cubic MnZrF₆ in Fm3̄m, no. 225, +0.5% biaxial strain in the (001) plane / PBEsol+U / largest on-site spin moment: 4.699 μB
CuV₂O₆ in P1̄, no. 2, +0.5% uniaxial strain along [001] / WC / largest on-site spin moment: 0.551 μB; vs experimental value: unstrained CuV2O6 (triclinic, P-1): ordered moment = 0.7 μB (for Cu, 0 K, powder neutron diffraction with NMR extrapolation)